Simulation summary

With LDA, we obtain for As_S (site 7 of 10) in triclinic Ta3S5 (#1) (on 1 of 20 sublattice sites) (remark: doubtful: it includes the strain energy of another functional's geometry) an energy of substitution of 2.30 eV. Calculations on Au_Nb in hexagonal Nb3Te4 (#176) (8.33% Au doping) with r2SCAN yield a DOS near EF (about ±0.4 eV) of 0.402 states/eV per atom. Calculations on neutral Va_Pd in orthorhombic AlGaPdRu (#47) (32-atom simulation cell) with r2SCAN yield a DOS near EF (about ±0.4 eV) of 0.267 states/eV per atom. With r2SCAN, we obtain for In3Se (R-3m) an a-axis lattice constant of 3.985 Å, a lattice parameter c of 23.35 Å, a calculated density of 6.568 g/cm3, a mean nearest-neighbour distance of 2.969 Å and an average nearest-neighbor distance around Se (CN = 6) of 2.922 Å. Calculations on a film with its surfaces parallel to the (010) planes of CoFeSi (approximately 7 Å thick, with Hf on the outermost Co sites) with PBEsol yield a DOS near EF (about ±0.2 eV) of 0.844 states/eV per atom, a spin polarization near EF of -26.09 % and a max. atomic spin moment ms of 1.855 Bohr magnetons. Calculations on tetragonal RhRu4Sc5(101) surface (#123) (slab thickness = 9.3 Å) with PET-OMat-S (machine-learned potential) yield a γ_surf of 2.04 J/m2. With r2SCAN, we obtain for monoclinic SnGeTe2(010) surface (#8) (slab thickness = 8.6 Å) a γ_surf of 0.24 J/m2. Calculations on orthorhombic Cu4AgPt2Ni (#25) with EAM (force field) yield a S-wave velocity of the polycrystalline material of 1.738 km/s and a Debye temperature (elastic) of 250.1 K. With HISS, we obtain for the (110) surface of Ca5Pd4Au (P4/mmm) (9.9 Å film) an E_vac − EF of 2.99 eV. With LDA, we obtain for cubic AgAuCa2 (#225) a DOS near EF (about ±0.4 eV) of 0.629 states/eV per atom. With PBEsol, we obtain for tetragonal VPO5 (#129) an average volume per atom of 11.7 Å^3/atom. In the lab, VPO5 (Pnma) shows a volume of 11.87 Å³/atom (diffraction). With WC, we obtain for hexagonal VTiC2(11-20) surface (#194) (slab thickness = 7.4 Å) a net magnetization of 0.13 Bohr magnetons per atom. Calculations on monoclinic Ga2In2N3As(010) surface (#8) (slab thickness = 6.8 Å) with PBEsol yield an ionization energy of 5.07 eV. Calculations on orthorhombic InPt3Rh (#63) with MACE-MPA-0 (machine-learned potential) yield a lowest Γ-point phonon frequency excluding acoustic modes (imaginary reported as negative) of 55.75 cm⁻¹. With LDA, we obtain for RuOs2P12 (P-1) (remark: doubtful: it includes the strain energy of another functional's geometry) a mixing energy relative to OsP4 and RuP4 in the P-1 structure of 1.079 meV atom⁻¹. With HSE06+D3(BJ), we obtain for Ru_Fe (10-fold site) in trigonal Fe2Te (#164) (on 1 of 16 sublattice sites) a DOS near EF (about ±0.4 eV) of 0.226 states/eV per atom, a spin polarization near EF of -22.04 %, a net μ_spin per cell of 46.97 Bohr magnetons and a max. atomic spin moment ms of 3.234 Bohr magnetons.